DFT results

Q: What does DFT-PBEsol give for rhombohedral MgZnSi2O6 (R3, rhombohedral)?
A: The stiffness matrix element C33 is 321.6 GPa, the stiffness matrix element C44 is 64.61 GPa, the Poisson's ratio (Hill) is 0.282, the longitudinal sound velocity vl (polycrystalline) is 8.606 km/s, the transverse sound velocity vt of the polycrystalline aggregate is 4.738 km/s and the Debye temperature from elastic wave velocities is 758.0 K.

Q: What does DFT-PBEsol give for MgAl2ZrO6 (P4/mmm)?
A: The stiffness matrix element C33 is 375.1 GPa, the stiffness matrix element C44 is 99.14 GPa, the Poisson's ratio (Hill) is 0.257, the longitudinal sound velocity vl (polycrystalline) is 8.952 km/s, the transverse sound velocity vt of the polycrystalline aggregate is 5.120 km/s and the Debye temperature from elastic wave velocities is 799.9 K.

Task: estimate the MS2 result for wurtzite BP (P63mc).
Answer: stiffness matrix element C33 486.8 GPa and stiffness matrix element C44 146.4 GPa

Q: What does r2SCAN+rVV10 give for 2H-WS2 (P63/mmc)?
A: The stiffness matrix element C33 is 51.09 GPa, the stiffness matrix element C44 is 16.21 GPa and the Poisson's ratio (Hill) is 0.214.

Task: estimate the PBE+U+D3(BJ) result for AgCu3O2 (R-3m).
Answer: stiffness matrix element C33 140.0 GPa, stiffness matrix element C44 4.64 GPa, Poisson's ratio (Hill) 0.454, longitudinal sound velocity vl (polycrystalline) 3.795 km/s, transverse sound velocity vt of the polycrystalline aggregate 1.104 km/s and Debye temperature from elastic wave velocities 154.8 K

Q: What does DFT-PBEsol give for rhombohedral Sn3SiO8 (R-3, rhombohedral)?
A: The stiffness matrix element C33 is 452.1 GPa, the stiffness matrix element C44 is 97.77 GPa, the Poisson's ratio (Hill) is 0.286, the longitudinal sound velocity vl (polycrystalline) is 7.460 km/s, the transverse sound velocity vt of the polycrystalline aggregate is 4.084 km/s and the Debye temperature from elastic wave velocities is 626.8 K.

Q: What does DFT-PBEsol give for trigonal GaAlP2 (P3m1, trigonal)?
A: The stiffness matrix element C33 is 180.8 GPa and the stiffness matrix element C44 is 38.48 GPa.

Task: estimate the DFT-PBEsol result for Ga5AlAs6 (P3m1).
Answer: stiffness matrix element C33 142.1 GPa, stiffness matrix element C44 36.72 GPa, Poisson's ratio (Hill) 0.257, HV (empirical estimate) 6.268 GPa, longitudinal sound velocity vl (polycrystalline) 5.054 km/s and transverse sound velocity vt of the polycrystalline aggregate 2.892 km/s

Q: What does DFT-r2SCAN give for rhombohedral Sc2InAlO6 (R3, rhombohedral)?
A: The stiffness matrix element C33 is 282.3 GPa, the stiffness matrix element C44 is 86.72 GPa, the Poisson's ratio (Hill) is 0.306, the longitudinal sound velocity vl (polycrystalline) is 7.997 km/s, the transverse sound velocity vt of the polycrystalline aggregate is 4.229 km/s and the Debye temperature from elastic wave velocities is 631.3 K.

Task: estimate the optB88-vdW result for trigonal Ti3SSe5 (P3m1, trigonal).
Answer: stiffness matrix element C33 37.65 GPa, stiffness matrix element C44 12.15 GPa and Poisson's ratio (Hill) 0.238

Task: estimate the revPBE+D3(BJ) result for wurtzite CdTe (P63mc, hexagonal).
Answer: stiffness matrix element C33 71.47 GPa, stiffness matrix element C44 9.24 GPa, Poisson's ratio (Hill) 0.397, longitudinal sound velocity vl (polycrystalline) 3.159 km/s, transverse sound velocity vt of the polycrystalline aggregate 1.308 km/s and Debye temperature from elastic wave velocities 135.5 K
Experimentally, CdTe (F-43m) has a Poisson's ratio of 0.4 and a Debye temperature of 158 K (from elastic constants, from measured elastic constants). Experimentally, CdTe (zincblende, F-43m) has a longitudinal speed of sound of 3.4 km/s (300 K) and a transverse speed of sound of 1.7 km/s (300 K).

Task: estimate the RPBE result for tetragonal Cs2TaNbO6 (P4/mmm, tetragonal).
Answer: stiffness matrix element C33 296.8 GPa, stiffness matrix element C44 108.7 GPa, Poisson's ratio (Hill) 0.210, longitudinal sound velocity vl (polycrystalline) 6.371 km/s, transverse sound velocity vt of the polycrystalline aggregate 3.858 km/s and Debye temperature from elastic wave velocities 520.6 K

Q: What does DFT-PBEsol give for CuAu-ordered Ga2PAs (lattice fixed to that of Al2PAs)?
A: The stiffness matrix element C33 is 116.0 GPa, the stiffness matrix element C44 is 59.46 GPa, the Poisson's ratio (Hill) is 0.230, the longitudinal sound velocity vl (polycrystalline) is 5.358 km/s, the transverse sound velocity vt of the polycrystalline aggregate is 3.174 km/s and the Debye temperature from elastic wave velocities is 375.5 K.

Q: What does PBE+D3(BJ) give for rhombohedral InSbSe2Te (R3m, rhombohedral)?
A: The stiffness matrix element C33 is 39.28 GPa, the stiffness matrix element C44 is 8.91 GPa and the Poisson's ratio (Hill) is 0.335.

Task: estimate the DFT-PBEsol result for tetragonal BaSrZr2O6 (P4/mmm, tetragonal).
Answer: stiffness matrix element C33 331.8 GPa and stiffness matrix element C44 77.52 GPa

Q: What does DFT (LDA) give for trigonal InAlSb2 (P3m1, trigonal)?
A: The stiffness matrix element C33 is 98.65 GPa, the stiffness matrix element C44 is 23.53 GPa, the Poisson's ratio (Hill) is 0.282, the HV (empirical estimate) is 4.029 GPa, the longitudinal sound velocity vl (polycrystalline) is 4.135 km/s and the transverse sound velocity vt of the polycrystalline aggregate is 2.279 km/s.